Formula  Space group  Case  Theory  Remark  Result  observed
LiTbMgHg$_{4}$  No. 119  U: 5, valence: 3  r²SCAN+U, with Tb³⁺ and U = 5 eV  -  top of the occupied 4f states (r2SCAN+U) -4.8 eV; position of the lowest unoccupied 4f level (r2SCAN+U) 1.4 eV  -
K$_{3}$Cu$_{3}$As$_{2}$  No. 166  -  r²SCAN+rVV10  -  heat of formation -0.38 eV atom⁻¹  -
NaInTe2  I4/mcm  -  hybrid DFT (HSE06)  -  theoretical electronic band gap 1.41 eV  -
Mn2CoAl  F-43m  -  DFT (r2SCAN)  -  magnetic moment 0.49 μB/atom  saturation moment per atom 0.5 μB (polycrystal, 5 K, SQUID magnetometry)
cubic SrRbCl₃  -  -  r²SCAN0  -  heat of formation -2.59 eV atom⁻¹  -
LuWN3  P212121  -  r²SCAN+rVV10  -  magnetic moment 0.00 μB/atom  -
MnPoBr$_{6}$  No. 5  -  r²SCAN+U+rVV10  the magnetic order is undecided  maximum local magnetic moment 4.55 μ_B; μ$_{0M}$ 0.00 T; energy of the lowest non-ferromagnetic order relative to the ferromagnetic state 0.0 meV per magnetic atom  -
LiCrSe$_{2}$  No. 164  -  hybrid DFT (HSE06)  -  theoretical electronic band gap 1.42 eV  -
LaCuSi  P63/mmc  -  DFT (r2SCAN)  -  V/N 21.5 Å³/atom  volume 21.41 Å³/atom (diffraction)
CsRuCu$_{3}$As$_{2}$  No. 62  -  r²SCAN+rVV10  -  magnetic moment 0.00 μB/atom  -
NaCaCu2P2  P63/mmc  -  DFT (r2SCAN)  -  theoretical electronic band gap 0.00 eV  -
CaLaMnO$_{4}$  No. 107  -  r²SCAN+U  -  V/N 12.9 Å³/atom  -
Cu(OCN)$_{2}$  No. 12  -  r²SCAN+rVV10  -  heat of formation -0.40 eV atom⁻¹  -
FeCoIr$_{2}$  No. 225  -  DFT (r2SCAN)  -  magnetic moment 1.89 μB/atom  -
FeNiGe  No. 62  -  DFT (r2SCAN)  -  bulk modulus B$_{0}$ 158 GPa  -
Cs$_{2}$TiO$_{3}$  No. 63  -  DFT (r2SCAN)  -  heat of formation -2.60 eV atom⁻¹  -